DFT results

- Sr2TiNbO6 (space group P4/mmm): r²SCAN ρ$_{calc}$ 5.429 g/cc, mean nearest-neighbour (NN) spacing 2.150 Å, a 5.620 Å, length of lattice vector c 3.989 Å, ⟨d⟩ from the Nb site to its 6 NNs 1.994 Å
- Cu$_{2}$ZnSnO$_{4}$ (space group No. 164): PBEsol density of states within about 0.2 eV of the Fermi energy 0.574 states/eV per atom
- La$_{4}$CoIn (space group No. 216): PBE volume 29.5 A^3/atom
- RuPb$_{2}$ (space group No. 58), same cell size and shape as RuSb$_{2}$: PBEsol mean nearest-neighbour (NN) spacing 2.578 Å, ⟨d⟩ from the Pb site to its 6 NNs 2.880 Å
- B2 IrAl (space group Pm-3m): LDA volume 13.2 A^3/atom
- Pb5S3Te2 (space group R-3m), -0.8% biaxial strain in the (0001) plane: PBEsol volume 28.4 A^3/atom
- V$_{9}$Re$_{4}$As (space group No. 194): PBE a 7.622 Å, length of lattice vector c 8.284 Å
- Ca$_{2}$SnGeF$_{8}$ (space group No. 99), at p = 3 GPa: r2SCAN+rVV10 calculated E$_{g}$ 3.86 eV
- Cs$_{6}$S$_{2}$ICl (space group No. 187): SevenNet-l3i5 (machine-learned potential) (remark: without LO-TO splitting) top zone-centre optical mode 223 1/cm
- Pb2ZrHfO6 (space group P4mm): BLYP volume 15.3 A^3/atom
- MgCd$_{2}$PbO$_{4}$ (space group No. 38): PBE (remark: doubtful) hole effective mass (harmonic mean over directions) 3.820 m_0
- NiAs-type CrSb: PET-OMat-S (machine-learned potential) volume 20.5 A^3/atom; vs experiment: volume 19.88 Å³/atom (diffraction)
- BiIn$_{3}$SeTe$_{5}$ (space group No. 8): PBE+D3(BJ) mean first-shell distance ⟨R⟩ for the In site 3.011 Å
- KLaSn$_{2}$O$_{6}$ (space group No. 123): LDA ρ$_{calc}$ 6.508 g/cc, mean nearest-neighbour (NN) spacing 2.166 Å, a 4.011 Å, length of lattice vector c 8.111 Å, ⟨d⟩ from the K site to its 2 NNs 2.836 Å
- MnFe (space group Pm-3m), +3% uniaxial strain along [111], other dimensions held: MEAM (force field) total energy per atom referenced to zero strain 9.201 meV atom⁻¹, stress along the uniaxial loading direction (positive for tension) 7.834 GPa
- δ-AuSn (space group No. 194), ε_[1-100] = +2%, uniaxial: PBE a 4.463 Å, length of lattice vector c 5.650 Å, ρ$_{calc}$ 10.96 g/cc, mean nearest-neighbour (NN) spacing 2.871 Å, d$_{min}$(Sn–first shell) 2.917 Å, distance from tin to the furthest atom in its first coordination sphere 2.922 Å; vs experiment: unstrained AuSn (NiAs type, P63/mmc): a = 4.32 Å; unstrained AuSn (δ, NiAs type, P63/mmc): density 11.74 g/cm³
- Ta$_{5}$NbC$_{6}$ (space group No. 47), ε$_{biax}$ = -0.75% in the (001) plane: PBEsol (remark: doubtful) density of states within about 0.4 eV of the Fermi energy 0.307 states/eV per atom
- SrInCrO4 (space group I4mm): rSCAN (remark: not the ground state) density of states within about 0.2 eV of the Fermi energy 0.105 states/eV per atom, spin polarization near E$_{F}$ 99.68 %, largest single-site spin moment (m$_{max}$) 2.745 μB
- LaSi2 (space group P6/mmm), on the lattice of LaGa2: PBEsol (remark: doubtful; without LO-TO splitting) top zone-centre optical mode 306 1/cm
- InPd$_{6}$Au (space group No. 123): rVV10 density of states within about 0.2 eV of the Fermi energy 0.908 states/eV per atom
- ordered Sn$_{0.375}$Ge$_{0.625}$ (space group No. 6): r²SCAN volume 27.3 A^3/atom
- anatase-type ZrO2 (space group I41/amd): PBE+SOC calculated E$_{g}$ 3.77 eV; vs experiment: ZrO2 (phase not stated): band gap 5.8 eV
- ordered AlP$_{0.5}$As$_{0.5}$ (space group No. 156): GFN1-xTB (tight binding) volume 21.5 A^3/atom
- ordered In$_{0.5}$Ga$_{0.5}$P (space group No. 8), at p = 2 GPa: PBEsol volume 22.0 A^3/atom
- Ag$_{2}$CO$_{3}$ (space group No. 15), same cell size and shape as K$_{2}$CO$_{3}$: PBE mean nearest-neighbour (NN) spacing 1.650 Å, ⟨d⟩ from the Ag site to its 6 NNs 2.792 Å
- Cu$_{2}$Ga$_{2}$S$_{3}$Se (space group No. 5): GW (G0W0 from PBE) calculated E$_{g}$ 1.07 eV; vs experiment: CuGaS1.5Se0.5 (alloy, I-42d): band gap 2.29 eV (experimental value quoted from Samanta)
- simple cubic Sb: LDA (remark: doubtful) density of states within about 0.2 eV of the Fermi energy 0.489 states/eV per atom, total energy with respect to the R-3m structure 60.63 meV atom⁻¹
- KLiH₂O₂ (space group Amm2, No. 38), at 6 GPa: PBE hole effective mass (harmonic mean over directions) 1.323 m_0
- ordered CuCl$_{0.75}$Br$_{0.25}$ (space group No. 156), uniaxially strained by +2.4% along [1-100], zero transverse strain: PBEsol total energy per atom referenced to zero strain 1.598 meV atom⁻¹
- YB$_{6}$ (space group No. 221): r²SCAN (remark: doubtful) Voigt–Reuss–Hill shear modulus 88.54 GPa, C44 41.57 GPa, VRH Poisson's ratio 0.288, longitudinal wave speed c$_{L}$ in a polycrystal 8.925 km s⁻¹, polycrystalline transverse sound velocity 4.870 km s⁻¹, Debye temperature Θ$_{D}$ from the average sound velocity 756.4 K; vs experiment: Debye temperature 706 K (CaB6-type cubic, single crystal, calorimetric, low-temperature specific heat)
- KLaTiO$_{4}$ (space group No. 107): PBEsol formation enthalpy -3.02 eV atom⁻¹
- SrPb3 (space group Pm-3m), +2% biaxial strain in the (111) plane: r²SCAN a 5.055 Å, ρ$_{calc}$ 9.122 g/cc, mean nearest-neighbour (NN) spacing 3.536 Å, d$_{min}$(Pb–first shell) 3.536 Å, distance from lead to the furthest atom in its first coordination sphere 3.613 Å, strain component in the direction normal to (111) -1.306 %